Simulation summary

At the DFT (PBEsol) level, cubic double perovskite Sr2NiMoO6 (-1% equibiaxial strain in (001)) shows a theoretical density of 5.999 g/cc, an average distance from each atom to its closest neighbor of 2.078 Å, a shortest Sr nearest-neighbour distance of 2.735 Å, a largest Sr–ligand distance in the first coordination shell of 2.761 Å and an ε_⊥ (normal to the (001) plane) of 0.856 %.
At the r²SCAN+SOC level, PtCdSeTe in P4/mmm shows a D(E) averaged from about 0.2 eV below to about 0.2 eV above E_F of 0.333 states/eV per atom.
According to r2SCAN meta-GGA, CdTe (uniaxial [110] strain of -1.2%) has an electron band mass of 0.09 m_0. As measured, unstrained CdTe (zincblende, F-43m) has an electron mass of 0.11 m_e (300 K).
According to DFT (PBEsol), ZnAl2GeN4 in Pm, monoclinic (at the lattice parameters of ZnAl2SnN4) has a theoretical smallest valence-to-conduction band gap at the same k-point of 1.063 eV.
According to r²SCAN+rVV10, Ge4SSe2Te in Pm (Pm order with 44% unlike pairs) has an atomic volume of 24.2 Å^3/atom.
According to PBE+U, KPtFeF5 in Imma, orthorhombic has an atomic volume of 16.2 Å^3/atom.
According to optB88-vdW, Pd2NI in P42, tetragonal (remark: doubtful: it includes the strain energy of another functional's geometry) has a ΔE_f of 0.36 eV per atom.
At the DFT (PBEsol) level, TiSiO4 in P2, monoclinic (remark: without LO-TO splitting) shows a highest Γ-point phonon frequency of 1145 cm-1.
At the GFN1-xTB (tight binding) level, SiGe in R-3m (remark: without LO-TO splitting) shows a highest Γ-point phonon frequency of 435 cm-1. When Si0.5Ge0.5 (diamond-type random alloy, Fd-3m) is measured, the highest zone-centre phonon is 490 cm⁻¹ (film, 300 K, Raman scattering).
At the PET-OMat-S (machine-learned potential) level, NiSnH3 in Cmcm, orthorhombic (remark: doubtful: it includes the strain energy of another functional's geometry) shows a ΔE_f of 0.12 eV per atom.
According to r2SCAN meta-GGA, TiIn in Pm-3m, cubic (remark: doubtful) has a total magnetic moment per atom of 0.28 μB per atom.
According to DFT (PBEsol), scheelite LuVO4 has a theoretical energy gap of 2.50 eV. In the lab, LuVO4 (I41/amd) shows a band gap of 3.79 eV (normal-incidence reflectance maximum).